Formula	Symmetry	System	Method	Remark	ω_max(Γ) [cm^-1]	experiment
HgZn2SeTe2	I-4m2, #119	-	DFT-PBE	without LO-TO splitting	180	-
cubic BaF2	-	-1% (110) biaxial strain	MACE-MPA-0 (machine-learned potential)	without LO-TO splitting	247	unstrained BaF2 (fluorite, Fm-3m): highest zone-centre phonon 240.9 cm⁻¹ (single crystal, 300 K, Raman spectroscopy)
CuWMoAl	F-43m, #216	-	EAM (force field)	without LO-TO splitting	273	-
Sr3SnTi2O9	P4/mmm, #123	-	rigid-ion Morse (force field)	without LO-TO splitting	785	-